PBE gives tetragonal NiCuAl2 in P4/mmm, no. 123 (under biaxial strain of +2% in the (001) plane, other dimensions fixed) (remark: without LO-TO splitting) a highest zone-center phonon frequency of 330 cm⁻¹.

EAM (force field) gives orthorhombic Al3Mo2 in Fmmm, no. 69 (remark: doubtful: it relaxed to a cell whose proportions differ from the given one's by over 8%; without LO-TO splitting) a highest zone-center phonon frequency of 267 cm⁻¹.

SevenNet-0 (machine-learned potential) predicts that Cr3GaP in Pm-3m (remark: without LO-TO splitting) has a highest zone-center phonon frequency of 664 cm⁻¹.

PET-OMat-S (machine-learned potential) gives HfTiNbN3 in I4mm (remark: without LO-TO splitting) a highest zone-center phonon frequency of 629 cm⁻¹.

MACE-MPA-0 (machine-learned potential) predicts that hexagonal TaWTiN3 in P-6, no. 174 (remark: without LO-TO splitting) has a highest zone-center phonon frequency of 573 cm⁻¹.

GFN1-xTB (tight binding) predicts that orthorhombic SnSi5 in Imm2, no. 44 (remark: without LO-TO splitting) has a highest zone-center phonon frequency of 479 cm⁻¹.

PBEsol predicts that cubic AgCd in Fd-3m, no. 227 (remark: without LO-TO splitting) has a highest zone-center phonon frequency of 141 cm⁻¹.

PET-OMat-S (machine-learned potential) predicts that tetragonal YSc2InN4 in I-4m2, no. 119 (remark: without LO-TO splitting) has a highest zone-center phonon frequency of 496 cm⁻¹.

optB86b-vdW predicts that ZrSiO4 in F-43m (remark: without LO-TO splitting) has a highest zone-center phonon frequency of 1043 cm⁻¹. Experiment gives ZrSiO4 (zircon, tetragonal, I41/amd) a highest zone-centre phonon of 1008 cm⁻¹ (Raman spectroscopy).

PBE predicts that trigonal HgCdSe2 in P3m1, no. 156 (at 4 GPa) (remark: without LO-TO splitting) has a highest zone-center phonon frequency of 193 cm⁻¹.

AM05 predicts that cubic Mg2Ge (remark: without LO-TO splitting) has a highest zone-center phonon frequency of 254 cm⁻¹.

PBEsol gives cubic MnS in Fm-3m, no. 225 (remark: not the ground state; without LO-TO splitting) a highest zone-center phonon frequency of 260 cm⁻¹. In experiments on MnS (rock salt, Fm-3m), the highest zone-centre phonon is 185 cm⁻¹ (infrared reflectance).

LDA predicts that a two-dimensional structure of MoS2 (uniaxial strain ε_yy = -1.6%, y in-plane and ⊥ shortest lattice vector) (remark: without LO-TO splitting) has a highest zone-center phonon frequency of 481 cm⁻¹.

PBE+D3(BJ) gives BiSbSe3 in R3m (remark: without LO-TO splitting) a highest zone-center phonon frequency of 193 cm⁻¹.

GFN1-xTB (tight binding) predicts that wurtzite SiGe in P63mc, no. 186 (uniaxial [11-20] strain of -4.5%, laterally clamped) (remark: without LO-TO splitting) has a highest zone-center phonon frequency of 366 cm⁻¹. Experiment gives Si0.5Ge0.5 (diamond-type random alloy, Fd-3m) a highest zone-centre phonon of 490 cm⁻¹ (film, 300 K, Raman scattering).

SevenNet-0 (machine-learned potential) gives hexagonal ZrN in P63/mmc, no. 194 (uniaxial [0001] strain of -1%) (remark: without LO-TO splitting) a highest zone-center phonon frequency of 385 cm⁻¹.

PET-MAD-S 1.6 (machine-learned potential) gives monoclinic GeSn3C6 in Cm, no. 8 (remark: without LO-TO splitting) a highest zone-center phonon frequency of 1261 cm⁻¹.

PBE gives orthorhombic CdHgSTe in Pmm2, no. 25 (remark: without LO-TO splitting) a highest zone-center phonon frequency of 239 cm⁻¹.

PET-OMat-S (machine-learned potential) gives zincblende ZnO (remark: without LO-TO splitting) a highest zone-center phonon frequency of 362 cm⁻¹. Measurements on ZnO (P63mc) find a highest zone-centre phonon of 551.7 cm⁻¹ (single crystal, 10 K, inelastic neutron scattering).

PBEsol predicts that cubic LiZnP in F-43m, no. 216 (uniaxial [001] strain of +0.5%) (remark: without LO-TO splitting) has a highest zone-center phonon frequency of 379 cm⁻¹. Experimentally, unstrained LiZnP (F-43m) has a highest zone-centre phonon of 363 cm⁻¹ (Raman scattering).

vdW-DF-cx gives zinc-blende GaP in F-43m (remark: without LO-TO splitting) a highest zone-center phonon frequency of 352 cm⁻¹. When it is measured, the highest zone-centre phonon is 364.8 cm⁻¹ (far-infrared ellipsometry).

MACE-MPA-0 (machine-learned potential) predicts that cubic ZnV2Se4 in Fd-3m, no. 227 (remark: without LO-TO splitting) has a highest zone-center phonon frequency of 235 cm⁻¹.

PET-OMat-S (machine-learned potential) predicts that orthorhombic MnCoN in Pnma, no. 62 (remark: without LO-TO splitting) has a highest zone-center phonon frequency of 453 cm⁻¹.

PBEsol gives monoclinic InScO3 in Cm, no. 8 (remark: without LO-TO splitting) a highest zone-center phonon frequency of 646 cm⁻¹.